Q: What does hybrid DFT (HSE06) give for tetragonal MgPbS₂ in #123 (remark: doubtful: the gap is so narrow that the bands may be crossed or inverted)?
A: The calculated band gap is 0.09 eV.

Q: What does r2SCAN+D3(BJ) give for trigonal HfZrTi₂Se₈ in #156 ((0001) plane strained biaxially by -1%)?
A: The calculated band gap is 0.00 eV.

Task: estimate the HSEsol result for cubic perovskite lead titanium oxide (pressurized to 4 GPa).
Answer: calculated band gap 2.68 eV

Task: estimate the rev-vdW-DF2+U result for orthorhombic WV₃O₈ in #65 (remark: doubtful: the gap is so narrow that the bands may be crossed or inverted).
Answer: calculated band gap 0.13 eV

Task: estimate the HSE06@PBE result for trigonal Ba₂MgBr₆ in #164.
Answer: calculated band gap 3.72 eV

Measurements on GaTaO4 (P2/c) at ambient pressure find a band gap of 4.61 eV (powder, diffuse reflectance).
Q: What does DFT-PBE give for orthorhombic GaTaO₄ (gallium orthotantalate) in #36 (pressurized to 5 GPa)?
A: The calculated band gap is 2.78 eV.

Q: What does DFT-PBE give for hexagonal Na₂Pd₃Ni₃Ge₄ in #191 (uniaxially strained by +1% along [0001], zero transverse strain)?
A: The calculated band gap is 0.00 eV.

Experimentally, TlInSe2 (I4/mcm) has a band gap of 1.1 eV.
Q: What does DFT (LDA) give for tetragonal TlInSe₂ (thallium indium selenide) in #140?
A: The calculated band gap is 0.16 eV.

Q: What does rev-vdW-DF2 give for monoclinic MnSbS₃ in #12?
A: The calculated band gap is 0.36 eV.

Experimentally, unstrained Ag3Sb (phase not stated) has a band gap of 0 eV (metallic, no gap).
Task: estimate the SCAN result for dyscrasite (Ag₃Sb) in #25 ((001) plane strained biaxially by -0.5%).
Answer: calculated band gap 0.00 eV

Task: estimate the PBE0 result for CsInSeTe in Pmm2.
Answer: calculated band gap 1.43 eV

Q: What does DFT (r2SCAN) give for a free-standing 2D crystal of GeS (germanium(II) sulfide) (in the SnS lattice) (remark: doubtful: it relaxed to a cell whose proportions differ from the given one's by over 8%)?
A: The calculated band gap is 1.91 eV.

Task: estimate the DFT-PBEsol result for tetragonal C₅SnN₈ in #82.
Answer: calculated band gap 1.03 eV

Q: What does PBE+D3(BJ) give for trigonal SrAl₂Si₂ in #164 ((0001) plane strained biaxially by +1.5%)?
A: The calculated band gap is 0.00 eV.

Task: estimate the DFT-PBEsol result for InAlO3 in R3c.
Answer: calculated band gap 2.28 eV

Q: What does mBJ+SOC give for YSeH in P-6m2?
A: The calculated band gap is 2.38 eV.